Simulation summary

Crystal & Symmetry & Case & measured & Functional & Remark & Result \\
\hline
Ti2AgPdGa2 & P-6m2 & at 12 GPa & - & MACE-MPA-0 (machine-learned potential) & - & atomic volume 14.6 Å3/atom \\
ZnSnSe & P3m1 & on the lattice of HgSnSe & - & HISS & without LO-TO splitting & top zone-centre optical mode 130 1/cm \\
AlBP₂ & R3m & - & - & DFT (PBEsol) & - & frequency of the lowest Γ-point optical mode (negative values denote imaginary frequencies) 128.6 1/cm; isotropic average of the lattice thermal conductivity tensor at 300 K 61.59 W/mK; κ_L perpendicular to c at 300 K 61.99 W/mK; κ_L,c(300 K) 60.78 W/mK; κ_l,avg (300 K, no isotope scattering) 62.47 W/mK \\
Ag4Ni & C2/m & - & - & SOGGA & - & atomic volume 15.2 Å3/atom \\
ordered V₂Ga₀.₅Al₀.₅N & P6̄m2 & - & - & PET-MAD-S 1.6 (machine-learned potential) & - & VRH shear modulus G 125.7 GPa; E_Hill 311.0 GPa; C11 317.6 GPa; C12 89.26 GPa; C13 142.0 GPa; C33 435.0 GPa \\
Cd₄Hg₂S₄TeSe & P1 & +1.5% biaxial strain in the (001) plane & - & DFT (PBEsol) & - & E(ε) − E(0) 3.074 meV per atom; mean in-plane stress (negative in compression) 1.224 GPa \\
KSnBrI₂ & P2₁/m & - & - & DD-RSH-CAM & - & calculated minimum direct band gap 3.678 eV \\
KCuF₂ & I4̄2d & - & - & MS1 & - & E_form -1.70 eV atom⁻¹ \\
Si2CGe & P63mc & -0.75% biaxial strain in the (0001) plane & - & PET-OMAD-S (machine-learned potential) & - & atomic volume 14.8 Å3/atom \\
In2Ga2TeSeS2 & Cm & - & - & r2SCAN+D3(BJ) & - & electron band mass 0.19 m_e \\
Hf₂Au₂CuZnAl₂ & P4̄m2 & - & - & DFT (PBEsol) & without LO-TO splitting & top zone-centre optical mode 251 1/cm \\
La₃LuCu₄O₄ & I4mm & - & - & DFT (PBEsol) & - & atomic volume 18.2 Å3/atom \\
Ti₂CGe & R3m & - & - & DFT (PBEsol) & - & E_form -0.88 eV atom⁻¹ \\
MnPtNi₂ & P4/mmm & - & - & r2SCAN meta-GGA & - & ρ 12.15 g/cm^3; mean nearest-neighbour distance 2.608 Å; lattice parameter along the a axis 3.689 Å; c-axis lattice parameter 3.688 Å; ⟨d_NN⟩ (Mn site, 12-fold coordination) 2.608 Å \\
Sc3CoIn2 & P4/mmm & - & - & HISS & - & calculated energy gap 0.00 eV \\
RaAu₂Cl₆ & Immm & - & - & SCAN+rVV10 & - & atomic volume 27.7 Å3/atom \\
rocksalt aluminum nitride & - & -2.4% biaxial strain in the (001) plane & unstrained AlN (P63mc): electronic permittivity = 4.6, refractive index = 2.15 (infrared) & AM05 & - & frequency of the lowest Γ-point optical mode (negative values denote imaginary frequencies) 373.8 1/cm; one-third of the trace of the high-frequency dielectric tensor 5.067; zero-frequency electronic refractive index (directional average) 2.251; n_e − n_o 0.048 \\
Lu₄SnC₂Sb & P6̄m2 & - & - & HSE06 hybrid DFT & - & atomic volume 20.6 Å3/atom \\
BaGa₂B₂O₇ & R32 & - & - & SevenNet-0+D3(BJ) (machine-learned potential) & - & E_form -2.39 eV atom⁻¹ \\
TaGaSeCl4 & C2 & -2% uniaxial strain along [100] & - & rVV10 & without LO-TO splitting & top zone-centre optical mode 347 1/cm \\
W₃NbSi₈ & P4/mmm & - & - & DFT (PBEsol) & - & frequency of the lowest Γ-point optical mode (negative values denote imaginary frequencies) 92.23 1/cm; phonon-limited basal-plane resistivity at 300 K 15.92 micro-ohm cm; phonon-limited resistivity along the c axis at 300 K 33.23 micro-ohm cm; electron-phonon coupling parameter 0.184; 300 K electron mean free path 17.31 nm \\
LaRhP & I4₁md & -1.6% uniaxial strain along [110] & unstrained LaRhP (I41md): band gap = 0 eV (a metal, no gap) & HSE06 hybrid DFT & - & calculated energy gap 0.00 eV \\
Ta₅Nb & P4/mmm & - & - & DFT (PBEsol) & - & B_0 204 GPa \\
SrAg & Pm3̄m & - & SrAg (Pnma): volume = 31.59 Å³/atom (diffraction) & r2SCAN meta-GGA & - & atomic volume 29.6 Å3/atom \\
BaY & Cmmm & - & - & MACE-MPA-0 (machine-learned potential) & without LO-TO splitting & top zone-centre optical mode 82 1/cm \\
ordered K₀.₅Rb₁.₅GeAs₂ & Cm & - & - & DFT (PBEsol) & - & calculated energy gap 0.83 eV \\
TiV₂Co₆Sn₃ & Immm & - & - & r2SCAN meta-GGA & - & atomic volume 13.5 Å3/atom \\
WAu2Ag & P4/mmm & - & - & HSE06 hybrid DFT & - & elastic Debye temperature θ_D 222.3 K \\
ordered Hg₀.₈Mg₀.₂Se₀.₈Te₀.₂ & Imm2 & - & - & HSEsol & - & calculated minimum direct band gap 0.238 eV \\
Y₄ZrScZn₆ & C2/m & - & - & SevenNet-l3i5 (machine-learned potential) & - & E_form -0.34 eV atom⁻¹ \\
ordered CuTa₀.₂₅Nb₀.₇₅O₃ & C2 & - & - & DFT (PBEsol) & - & atomic volume 13.8 Å3/atom \\
Rh₂Ru & Immm & - & - & r2SCAN-L & doubtful: it includes the strain energy of another functional's geometry & E_form 0.02 eV atom⁻¹ \\